Simulation summary

| Formula | Space group | System | Method | Remark | Result | expt. |
|---|---|---|---|---|---|---|
| NaLiVBiO6 | R3 | - | GGA-PBEsol | - | ΔH_mix relative to Li2VBiO6 (R3) and Na2VBiO6 (R3) 1.993 meV per atom | - |
| Li4BaP2 | I41/amd | - | AM05 | - | harmonic average of the effective mass of holes over crystal directions 2.745 m_0 | - |
| SrCa2F6 | I4/mmm | - | GGA-PBEsol | - | softest optical mode frequency at q = 0 (negative if unstable) 102.8 cm⁻¹; mean high-frequency relative permittivity 2.306 | - |
| InAu2Bi (11-20) | P-6m2 | film thickness 4.4 Å | GGA-PBE | doubtful: it includes the strain energy of another functional's geometry | E_surf 0.48 J/m2 | - |
| Ge5Si (11-20) | P3m1 | d_slab = 4.0 Å, hydrogen termination | PET-OMat-S (machine-learned potential) | - | γ (relative to bulk and molecular H2) 0.207 J/m2 | - |
| Au2Cu | P-3m1 | (0001) surface, 13.4 Å film | WC | doubtful: it includes the strain energy of another functional's geometry | E_surf 0.86 J/m2 | - |
| ordered GaTe0.25Se0.5S0.25 | P3m1 | Si-for-Ga substitution (site 3 of 4), substitution level 1/16 | PBE+D3(BJ) | - | a-axis lattice constant 3.816 Å; unit cell dimension c 15.81 Å; average of the 4 shortest interatomic distances from the doping site 2.542 Å; volume change per atom -0.740 % | - |
| Sn3SiGe4 | P-43m | - | GGA-PBE | - | electronic DOS in a window of about ±0.4 eV centered on the Fermi energy 0.070 states/eV per atom; G_H 33.16 GPa; Young's modulus (Voigt–Reuss–Hill average) 81.62 GPa; ΔH_mix relative to SnGe (F-43m) and SiGe (F-43m) 32.11 meV per atom | - |
| HfPdAl | F-43m | - | GGA-PBE | doubtful | electronic DOS in a window of about ±0.4 eV centered on the Fermi energy 1.119 states/eV per atom | - |
| ordered InP0.6Sb0.4 | R3m | - | r2SCAN+D3(BJ)-ATM | - | heat of formation -0.25 eV per atom | - |
| ω-zirconium | P6/mmm | - | r²SCAN | - | a-axis lattice constant 5.038 Å; unit cell dimension c 3.159 Å; ρ_calc 6.546 g cm⁻³; ⟨d_NN⟩ 2.992 Å; shortest interatomic distance 2.908 Å | a = 5.04, c = 3.132 Å (synchrotron X-ray diffraction), density 6.59 g/cm³ (ω) |
| ScGa3O6 | R-3 | - | optB88-vdW | doubtful | harmonic average of the effective mass of holes over crystal directions 2.250 m_0 | - |
| LuGaO3 | C2/m | (001) surface, 11.9 Å film | GGA-PBEsol | - | ⟨d_NN⟩ 1.899 Å; slab thickness between the outermost nuclei 10.74 Å; shortest interatomic distance 1.791 Å | - |
| B2 NiMn (110) | Pm-3m | film thickness 12.2 Å | revPBE | - | magnetization M 2.18 Bohr magnetons per atom | - |
| Pd2Te2SeS | P3m1 | N substituting for Se (site 2 of 2), 1 in 6 | DFT-LDA | doubtful: it includes the strain energy of another functional's geometry | substitutional energy 2.96 eV | - |
| MgZn2Te3 | - | (100) surface slab, ~11 Å slab cut parallel to {110} of the cubic parent structure, with Se occupying the outermost Te sites | r2SCAN+D3(BJ) | - | IP 5.70 eV | - |
| Au5Sn | R32 | Bi substituting for Sn, 1 in 4 | GGA-PBE | doubtful | electronic DOS in a window of about ±0.4 eV centered on the Fermi energy 0.276 states/eV per atom | - |
| ordered Mg0.2Zn0.4Cd0.4O | Cm | - | GGA-PBE | doubtful: it includes the strain energy of another functional's geometry | ΔH_mix relative to MgZn4O5 (Cm) and MgCd4O5 (Cm) 10.42 meV per atom | - |
| ZnPt | - | (001) film, about 7 Å thick | GGA-PBEsol | doubtful | electronic DOS in a window of about ±0.2 eV centered on the Fermi energy 0.370 states/eV per atom | - |
| ordered Mg0.5Zn0.5Se | - | (11-20) surface slab, roughly 8 angstroms thick | optB88-vdW | - | E_vac − E_CBM 3.78 eV | - |
| NaLiMgC2O6 | R3 | - | HSE06@PBE | - | calculated energy gap 6.31 eV | - |
| Si3GeSn2 | Imm2 | neutral Si interstitial, 30-atom cell | GGA-PBE | - | displacement d_max of the most displaced host atom 1.171 Å | - |
| GeSi9C2 | P1 | neutral C vacancy (site 1 of 2), 24-atom cell, from the pure elements | rev-vdW-DF2 | doubtful: it includes the strain energy of another functional's geometry | formation energy 0.10 eV | - |
| gallium phosphide (110) | - | film thickness 7.7 Å | HSE06@PBE | - | calculated energy gap 1.88 eV | bulk GaP (zincblende, F-43m): band gap 2.27 eV (300 K, indirect) |
| B6AlInP4As4 | P1 | - | GGA-PBEsol | - | ΔH_mix relative to B3AlP2As2 (Cm) and B3InP2As2 (Cm) 6.689 meV per atom | - |
| ScInGaN3 (11-20) | P3m1 | film thickness 7.9 Å | PET-OMat-S+D3(BJ) (machine-learned potential) | - | E_surf 2.29 J/m2 | - |
| In2TaVO8 | Amm2 | - | GGA-PBEsol | doubtful: it includes the strain energy of another functional's geometry | heat of formation -2.12 eV per atom | - |
| ordered Zr0.5Ti0.5O2 (100) | C2/m | film thickness 12.2 Å | GGA-PBEsol | - | E_surf 0.90 J/m2 | - |
| NaCrSe2 | R-3m | Pt substituting for Cr, 25% Pt | GGA-PBEsol | doubtful: the moment doesn't fit the electron count, so bands are partly filled on this k-mesh | cell spin magnetic moment 8.47 μ_B; largest single-site spin moment (m_max) 2.914 μ_B | - |
| ordered Hf0.5Zr0.5Se0.5S2.5 | Pm | two-dimensional structure, 1-layer | SevenNet-l3i5+D3(BJ) (machine-learned potential) | - | energy of cleavage 0.34 J/m2 | - |
| Fe2CoPt2Ni3 | C2/m | Zn substituting for Fe (site 1 of 2), 25% Zn | GGA-PBE | - | a-axis lattice constant 8.977 Å; unit cell dimension b 5.304 Å; unit cell dimension c 5.195 Å; average of the 12 shortest interatomic distances from the doping site 2.628 Å; volume change per atom 0.738 % | - |
| Sc2Ga2SiO8 | C2/m | - | GGA-PBEsol | - | Ga–neighbour distance averaged over the 6 closest atoms 2.009 Å | - |